formula  space group  system  measured  method  remark  result
Cd₆S₂Se₃Te  Cm, #8  Bi-on-Se substitution (Bi_{Se}) (site 2 of 3), substitution level 1/9  -  DFT-r2SCAN  -  a-axis lattice constant 15.80 angstrom; lattice parameter b 4.378 angstrom; length of lattice vector c 10.46 angstrom; mean distance between the dopant and its 4 nearest neighbours 2.848 angstrom; relative change in volume per atom 1.407 %
ZrMoSeTe₃  P3m1, #156  I-on-Te substitution (I_{Te}) (site 3 of 3), substitution level 1/12  -  r2SCAN+rVV10  -  a-axis lattice constant 3.669 angstrom; length of lattice vector c 13.92 angstrom; mean distance between the dopant and its 3 nearest neighbours 2.962 angstrom; relative change in volume per atom 0.210 %
Au₇Al₃  P6₃mc, #186  -  -  DFT-r2SCAN  -  a-axis lattice constant 8.325 angstrom; length of lattice vector c 5.886 angstrom
CsInBr₃  Fm3̄m, #225  -  -  DFT-HSE06  -  a-axis lattice constant 11.63 angstrom; density 4.112 g/cm3; mean NN distance 3.024 angstrom; minimum distance between any two atoms 2.698 angstrom
In₃Ga₂P₂As₃  Imm2, #44  B-on-Ga substitution (B_{Ga}) (next to 4 As), substitution level 1/6  -  DFT-r2SCAN  -  a-axis lattice constant 4.073 angstrom; lattice parameter b 4.085 angstrom; length of lattice vector c 29.20 angstrom; mean distance between the dopant and its 4 nearest neighbours 2.171 angstrom; relative change in volume per atom -2.964 %
Ba₄O₃  P4̄3m, #215  -  -  DFT-r2SCAN  -  a-axis lattice constant 6.061 angstrom
HgGe₂S₂  R3̄m, #166  P-on-S substitution (P_{S}), substitution level 1/14  -  DFT-r2SCAN  -  a-axis lattice constant 3.570 angstrom; mean distance between the dopant and its 3 nearest neighbours 2.377 angstrom; relative change in volume per atom -1.819 %
Cs₂NaFeBr₆  I4/mmm, #139  Ra-on-Cs substitution (Ra_{Cs}), substitution level 1/6  -  DFT-r2SCAN  not the ground state  a-axis lattice constant 7.723 angstrom; length of lattice vector c 10.88 angstrom; mean distance between the dopant and its 12 nearest neighbours 3.751 angstrom; relative change in volume per atom -1.180 %
Ta₃B₄  Immm, #71  Pb-on-Ta substitution (Pb_{Ta}) (7-fold site), substitution level 1/15  -  DFT-r2SCAN  -  a-axis lattice constant 3.114 angstrom; lattice parameter b 3.333 angstrom; length of lattice vector c 14.18 angstrom; mean distance between the dopant and its 7 nearest neighbours 2.576 angstrom; relative change in volume per atom 2.018 %
CuZnRhO₄  Imma, #74  Au-on-Zn substitution (Au_{Zn}), substitution level 1/4  -  DFT-r2SCAN  -  a-axis lattice constant 5.695 angstrom; lattice parameter b 6.033 angstrom; length of lattice vector c 9.034 angstrom; mean distance between the dopant and its 4 nearest neighbours 2.162 angstrom; relative change in volume per atom 2.433 %
LaRhIn₂  Cmcm, #63  Fe-on-Rh substitution (Fe_{Rh}), substitution level 1/8  -  DFT-r2SCAN  -  a-axis lattice constant 4.602 angstrom; lattice parameter b 10.11 angstrom; length of lattice vector c 7.939 angstrom; mean distance between the dopant and its 7 nearest neighbours 2.733 angstrom; relative change in volume per atom -0.573 %
RbKS  Pnma, #62  Cs-on-Rb substitution (Cs_{Rb}), substitution level 1/8  -  DFT-r2SCAN  -  a-axis lattice constant 8.289 angstrom; lattice parameter b 5.024 angstrom; length of lattice vector c 9.453 angstrom; mean distance between the dopant and its 11 nearest neighbours 3.718 angstrom; relative change in volume per atom 0.949 %
In4Ga4As3Sb5  Pmm2  S substituting for Sb (site 2 of 5), 1 in 10  -  DFT-r2SCAN  -  a-axis lattice constant 4.359 angstrom; lattice parameter b 4.348 angstrom; length of lattice vector c 24.62 angstrom; mean distance between the dopant and its 4 nearest neighbours 2.586 angstrom; relative change in volume per atom -1.097 %
MgPb₃S₃Se  Cm, #8  -  -  DFT-HSE06  -  a-axis lattice constant 13.75 angstrom; lattice parameter b 4.113 angstrom; length of lattice vector c 7.255 angstrom; density 6.763 g/cm3; mean NN distance 2.766 angstrom; interaxial angle β in the conventional cell 100.6 °
Y₃Zn₂Ga₄  C2/m, #12  Cd-on-Ga substitution (Cd_{Ga}) (next to 2 Ga and 1 Zn), substitution level 1/12  -  DFT-r2SCAN  -  a-axis lattice constant 10.65 angstrom; lattice parameter b 4.349 angstrom; length of lattice vector c 8.397 angstrom; mean distance between the dopant and its 3 nearest neighbours 2.608 angstrom; relative change in volume per atom 1.101 %
Ba₄Ge₂O  P2₁/m, #11  As-on-Ge substitution (As_{Ge}) (site 2 of 2), 12.5% As-doped  -  DFT-r2SCAN  -  a-axis lattice constant 7.906 angstrom; lattice parameter b 7.467 angstrom; length of lattice vector c 8.501 angstrom; avg. dopant–NN distance 2.694 angstrom; relative change in volume per atom -0.018 %
ditungsten boride (W₂B)  I4/mcm, #140  Ga-on-W substitution (Ga_{W}), substitution level 1/16  -  DFT-r2SCAN  -  a-axis lattice constant 5.568 angstrom; length of lattice vector c 4.728 angstrom; mean distance between the dopant and its 15 nearest neighbours 2.770 angstrom; relative change in volume per atom -0.417 %
wolframite InTaO4  P2/c  -  a = 4.826, b = 5.775, c = 5.155 Å (wolframite, powder XRD, on the paper's own axes)  DFT-r2SCAN  -  a-axis lattice constant 4.842 angstrom; lattice parameter b 5.799 angstrom; length of lattice vector c 5.168 angstrom; interaxial angle β in the conventional cell 91.32 °
LuCu₂O₄  I4₁/a, #88  -  -  DFT-PBEsol  -  a-axis lattice constant 5.548 angstrom; length of lattice vector c 9.461 angstrom
chalcopyrite magnesium silicon phosphide  I4̄2d, #122  Hf-on-Mg substitution (Hf_{Mg}), substitution level 1/10  -  DFT-r2SCAN  -  a-axis lattice constant 5.710 angstrom; mean distance between the dopant and its 4 nearest neighbours 2.532 angstrom; relative change in volume per atom 0.403 %
La2Sn5  P2/m  -  -  DFT-PBEsol  -  a-axis lattice constant 4.642 angstrom; lattice parameter b 4.695 angstrom; length of lattice vector c 17.54 angstrom
SnGe₅SSe₅  Pm, #6  -  -  DFT-r2SCAN  -  a-axis lattice constant 6.820 angstrom; lattice parameter b 3.933 angstrom; length of lattice vector c 10.76 angstrom
BeHg₂Te₃  P3m1, #156  Ag-on-Hg substitution (Ag_{Hg}) (site 2 of 4), 6.25% Ag-doped  -  DFT-r2SCAN  -  a-axis lattice constant 4.395 angstrom; length of lattice vector c 22.10 angstrom; mean distance between the dopant and its 4 nearest neighbours 2.739 angstrom; relative change in volume per atom -0.955 %
NbW₂S₄Te₂  P1, #1  -  -  r2SCAN+rVV10  -  a-axis lattice constant 3.360 angstrom; lattice parameter b 7.528 angstrom; length of lattice vector c 8.263 angstrom
Y4Ni2InSn4  P-1  -  -  DFT-r2SCAN  -  a-axis lattice constant 4.541 angstrom; lattice parameter b 7.409 angstrom; length of lattice vector c 8.331 angstrom
MgHg₂ZnS₄  R3m, #160  Ga-on-Zn substitution (Ga_{Zn}), substitution level 1/4  -  DFT-r2SCAN  -  a-axis lattice constant 4.065 angstrom; length of lattice vector c 39.87 angstrom; mean distance between the dopant and its 4 nearest neighbours 2.402 angstrom; relative change in volume per atom 1.333 %
Ga₅Al₃N₄P₄  Pm, #6  As-on-P substitution (As_{P}) (site 2 of 4), substitution level 1/8  -  DFT-r2SCAN  -  a-axis lattice constant 6.093 angstrom; lattice parameter b 3.505 angstrom; length of lattice vector c 11.57 angstrom; mean distance between the dopant and its 4 nearest neighbours 2.330 angstrom; relative change in volume per atom 0.792 %
La₂Pt₂Sn  P2/m, #10  -  -  DFT-r2SCAN  -  a-axis lattice constant 4.329 angstrom; lattice parameter b 3.876 angstrom; length of lattice vector c 7.829 angstrom; density 10.35 g/cm3; mean NN distance 2.895 angstrom; Pt–neighbour distance averaged over the 9 closest atoms 3.028 angstrom
LiSc₂NbO₆  R3, #146  Ti-on-Nb substitution (Ti_{Nb}), substitution level 1/4  -  DFT-HSE06  -  a-axis lattice constant 5.256 angstrom; length of lattice vector c 14.36 angstrom; mean distance between the dopant and its 6 nearest neighbours 1.974 angstrom; relative change in volume per atom -0.948 %
zirconium molybdate (ZrMo₂O₈)  P3̄m1, #164  As-on-Mo substitution (As_{Mo}), 25% As-doped  -  r2SCAN+D3(BJ)  -  a-axis lattice constant 5.844 angstrom; length of lattice vector c 5.695 angstrom; mean distance between the dopant and its 4 nearest neighbours 1.681 angstrom; relative change in volume per atom -3.417 %
LaGaOS2  Pbcm  As substituting for O, 1 in 8  -  DFT-r2SCAN  -  a-axis lattice constant 5.762 angstrom; lattice parameter b 11.57 angstrom; length of lattice vector c 5.814 angstrom; mean distance between the dopant and its 2 nearest neighbours 2.329 angstrom; relative change in volume per atom 4.343 %
LaRhNiAl₂  Cmme, #67  -  -  DFT-r2SCAN  -  a-axis lattice constant 6.068 angstrom; lattice parameter b 6.071 angstrom; length of lattice vector c 9.859 angstrom